Calculated properties

Within DD-r²SCANH, CuCNS in P6<sub>3</sub>mc, No. 186 (+3.6% shear strain between [0001] and [1-100]) is found to have a theoretical E<sub>g</sub> of 3.83 eV. In experiments on unstrained CuCNS (P63mc), the band gap is 3.6 eV.
Cs2KIrBr6 in Fm-3m was studied in rev-vdW-DF2, where its theoretical E<sub>g</sub> equals 1.44 eV.
PdAu3Zn4 in P4/mmm was studied in r²SCAN+D3(BJ)-ATM+SOC, where its theoretical E<sub>g</sub> equals 0.00 eV.
Within GW (G₀W₀@HSE06), LaBS<sub>3</sub> in C2/m, No. 12 is found to have a theoretical E<sub>g</sub> of 3.33 eV. Experiment gives LaBS3 (Pna21) a band gap of 3.18 eV.
Within DFT (LDA), pyrochlore Sc2Si2O7 in Fd-3m (-2% biaxial strain in the (111) plane) is found to have a theoretical E<sub>g</sub> of 3.67 eV.
Rb<sub>3</sub>K<sub>3</sub>OTe<sub>2</sub> in Fmm2, No. 42 was studied in DFT-HSE06, where its theoretical E<sub>g</sub> equals 2.11 eV.
Within rev-vdW-DF2, CeFeGe<sub>3</sub> in I4mm, No. 107 (+2% uniaxial strain along [001]) is found to have a theoretical E<sub>g</sub> of 0.00 eV. Experimentally, unstrained CeFeGe3 (I4mm) has a band gap of 0 eV (a metal, no gap).
Ra4S3O in C2/m was studied in DFT-PBEsol, where its theoretical E<sub>g</sub> equals 1.97 eV.
Within DFT-PBEsol, Mg<sub>5</sub>ZnO<sub>6</sub> in P-4m2, No. 115 is found to have a theoretical E<sub>g</sub> of 2.35 eV.
ordered Ba<sub>0.5</sub>Ca<sub>0.5</sub>Te in P6<sub>3</sub>/mmc, No. 194 was studied in DFT-HSE06, where its theoretical E<sub>g</sub> equals 2.09 eV.
Ba2SrPbSe4 in P2/m (+1.5% biaxial strain in the (001) plane) was studied in DFT-HSE06, where its theoretical E<sub>g</sub> equals 2.86 eV.
Within evGW0@r²SCAN, Sr2SnTe3Se in Ama2 is found to have a theoretical E<sub>g</sub> of 2.57 eV.
Ge3SSeTe4 in P3m1 (on the lattice of Hf3SSeTe4) was studied in HISS, where its theoretical E<sub>g</sub> equals 0.00 eV.
Within r²SCAN+rVV10, ScNi<sub>2</sub>Al in P4/mmm, No. 123 is found to have a theoretical E<sub>g</sub> of 0.00 eV.
InN in F-43m (+2.4% uniaxial strain along [111]) was studied in DFT-HSE06, where its theoretical E<sub>g</sub> equals 0.38 eV. In experiments on unstrained InN (zincblende, F-43m), the band gap is 0.61 eV (direct).
ZrTi<sub>2</sub>B<sub>2</sub> in I4/mmm, No. 139 was studied in DFT-HSE06, where its theoretical E<sub>g</sub> equals 0.00 eV.
stannite CZTSe (-2.4% uniaxial strain along [110], other dimensions held) was studied in HISS, where its theoretical E<sub>g</sub> equals 1.21 eV. As measured, unstrained Cu2ZnSnSe4 (tetragonal, I-4) has a band gap of 1.0 eV.
Within DFT (LDA), In<sub>4</sub>GaAs<sub>2</sub>P<sub>3</sub> in R3m, No. 160 is found to have a theoretical E<sub>g</sub> of 0.00 eV.
nickel carbodiimide in R-3m, No. 166 was studied in revPBE0, where its theoretical E<sub>g</sub> equals 3.94 eV.
Within DFT-r2SCAN, YRh<sub>2</sub>PtB in P4/mmm, No. 123 is found to have a theoretical E<sub>g</sub> of 0.00 eV.
Within DFT-HSE06, B<sub>3</sub>AlP<sub>3</sub>As in Amm2, No. 38 is found to have a theoretical E<sub>g</sub> of 0.50 eV.
Within BEEF-vdW, NbFeCoSi in F-43m, No. 216 is found to have a theoretical E<sub>g</sub> of 0.00 eV.
Ge<sub>6</sub>SiO<sub>8</sub> in F-43m, No. 216 was studied in DFT-PBEsol, where its theoretical E<sub>g</sub> equals 2.29 eV.
Within DFT-PBEsol, ZnSnN2 in R-3m is found to have a theoretical E<sub>g</sub> of 0.66 eV.
WNi<sub>6</sub>Zn in P4/mmm, No. 123 (+2% biaxial strain in the (001) plane, other dimensions held) was studied in DFT-HSE06, where its theoretical E<sub>g</sub> equals 0.00 eV.
Ag<sub>2</sub>HgSnSTe<sub>3</sub> in Cm, No. 8 (at 4 GPa) was studied in CAM-B3LYP+SOC, where its theoretical E<sub>g</sub> equals 2.71 eV.
Within DFT-HSE06, Pb<sub>4</sub>MgS<sub>5</sub> in R-3m, No. 166 is found to have a theoretical E<sub>g</sub> of 0.77 eV.
CaHOF in R3m, No. 160 was studied in DFT-PBEsol, where its theoretical E<sub>g</sub> equals 4.97 eV.
Within TASK, Cd2SSe in P-4m2 (+4.5% biaxial strain in the (110) plane) is found to have a theoretical E<sub>g</sub> of 1.97 eV.
Within LAK, lead diselenide in I4/mcm, No. 140 (+1.5% uniaxial strain along [100]) is found to have a theoretical E<sub>g</sub> of 0.45 eV.
La3AlC in Pm-3m was studied in MS2, where its theoretical E<sub>g</sub> equals 0.00 eV.
In4NP2As in Pmm2 was studied in HSE03, where its theoretical E<sub>g</sub> equals 0.00 eV.